Formula	Space group	System	Functional	V/N [Å³/atom]	experiment
La₃Ni₂N₃P₂	I4/mmm, tetragonal	-	r²SCAN	15.5	-
ZrO₂ (zirconium(IV) oxide)	Pca2₁, orthorhombic	(010)-plane biaxial strain: -3%	r²SCAN	11.0	unstrained ZrO2 (Pca21): volume = 11.28 Å³/atom (diffraction)
Mg₂HgBN₃	I4/mmm, tetragonal	-	LDA	11.7	-
zinc-blende cadmium monosulfide	-	+1% [110] uniaxial strain	LDA	24.2	unstrained CdS (F-43m): volume = 24.81 Å³/atom (diffraction)